First-principles data

crystal & symmetry & system & method & result & lab value \\
\hline
Co3Pt & Pm-3m & double counting: fixed, bands: r2scan, kelvin: 600 & r²SCAN+DMFT at 600 K with a fixed double counting & change in resistivity ρ on lowering the assumed scattering rate from Γ to Γ/10 40 %; paramagnetic DMFT electronic thermal conductivity at 600 K 51.3 W/(m·K) & - \\
Zn$_{2}$InPS$_{2}$ & Imm2, No. 44 & temperature: 300, mass of: Zn, mass: 112.4 & Boltzmann equation in r²SCAN+rVV10, with Zn's mass set to 112.4 & κ$_{l}$,avg (300 K, BTE, r2SCAN, mass of one element modified) 17.89 W/(m·K); lattice thermal conductivity along the most conductive direction at 300 K (BTE, r2SCAN, atomic mass of one element changed) 19.39 W/(m·K); lowest directional κ$_{L}$ at 300 K (r2SCAN, phonon BTE, mass of one element altered) 17.10 W/(m·K); ratio of maximum to minimum directional lattice thermal conductivity at 300 K from the Boltzmann transport equation with r2SCAN and an altered atomic mass for one element 1.13; orientationally averaged lattice thermal conductivity κ$_{l}$ at 300 K with monoisotopic elements and mass substitution on one species (Peierls–Boltzmann equation, r2SCAN) 18.85 W/(m·K); mean fractional linewidth ⟨Γ/ω⟩ at T = 300 K from the phonon BTE (r2SCAN, one element assigned a different mass) 0.70 % & - \\
SiO(SeO$_{3}$) & P2$_{1}$/c, No. 14 & - & the Bethe-Salpeter equation (on r²SCAN's bands) & BSE binding energy of the lowest singlet exciton 2.590 eV; exciton singlet–triplet splitting 712.8 meV; f$_{osc}$ (first bright exciton, optimal polarization) 1.8 per nm³; total oscillator strength of the lowest bright exciton 0.61 per nm³; splitting between the lowest singlet and the first non-dark singlet 0.000 meV; energy of the first bright exciton relative to the lowest singlet exciton 0.000 meV & - \\
Li$_{2}$Ba$_{3}$Te$_{2}$F$_{4}$ & I4/mmm, No. 139 & - & HSE06 & theoretical electronic band gap 3.4 eV & - \\
orthorhombic antimony selenide & - & temperature: 300 & Boltzmann equation in r²SCAN+rVV10 & average lattice thermal conductivity at 300 K from the Boltzmann transport equation with r2SCAN 1.00 W/(m·K); lattice thermal conductivity along the least conductive direction at 300 K (BTE, r2SCAN) 0.42 W/(m·K); ratio of maximum to minimum directional lattice thermal conductivity at 300 K from the Boltzmann transport equation with the r2SCAN functional 4.42; mean ratio of phonon line width to phonon frequency at 300 K (DFT-BTE, r2SCAN) 4.91 %; proportion of κ$_{L}$ due to wave-like phonon tunnelling at 300 K (Boltzmann equation, r2SCAN) 19.67 % & thermal conductivity 1 W/(m K) (300 K) \\
Nb4O3N & Pm-3m & - & r²SCAN & average volume per atom 11 Å3/atom & - \\
TiOS & I4/m, No. 87 & (100)-oriented surface & r²SCAN+rVV10 & E$_{surf}$ 0.5 J/m2 & - \\
Co-Ni-Pt compound CoNi$_{2}$Pt$_{2}$ & C2/m, No. 12 & - & r²SCAN+rVV10 & width of the photon-energy interval showing hyperbolic behaviour 0.00 eV; metric chroma (C*) 2; lightness L* 86; a* -1; CIELAB yellow-blue coordinate b* 2; minimum plasma energy over polarizations 5.45 eV & - \\
Ba$_{4}$CaTiNb$_{2}$O$_{12}$ & Fd$\bar{3}$m, No. 227 & - & r²SCAN & average volume per atom 14 Å3/atom & - \\
Be$_{2}$Al$_{2}$CSe$_{3}$ & P$\bar{4}$m2, No. 115 & - & the RPA on the rivals' mixture (on r²SCAN's orbitals) & energy above the mixture of competing phases (RPA) 38 meV/atom & - \\
Zn12GaAl3Sb8Te10 & P1 & - & r²SCAN & average volume per atom 30 Å3/atom & - \\
Tl2Hg4AlCl9 & P-1 & - & HSEsol & E$_{f}$ -1.0 eV atom⁻¹ & - \\
ZnAl2SiN4 & I-4 & - & HISS & band gap calculated with HISS 5.42 eV; theoretical HISS minimum direct gap minus fundamental gap 0.17 eV & - \\
Hg$_{3}$Te$_{2}$I$_{2}$ & C2, No. 5 & (10$\bar{1}$)-oriented surface & r²SCAN+rVV10 & E$_{surf}$ 0.3 J/m2 & - \\
Pd2AgHg & I4/mmm & - & PBEsol & bulk resistivity at room temperature 2 micro-ohm cm & - \\
Ba4P2O & Cmce & - & r²SCAN & average volume per atom 32 Å3/atom & - \\